[SevenNet-0 (machine-learned potential)] rock salt cesium chloride: volume per atom = 42.8 Å^3/atom [measured: volume = 43.24 Å³/atom (diffraction)]
[MACE-MPA-0 (machine-learned potential)] Ga2PAs in Cm, No. 8, biaxial ε∥ = -3%, (100) plane: volume per atom = 21.3 Å^3/atom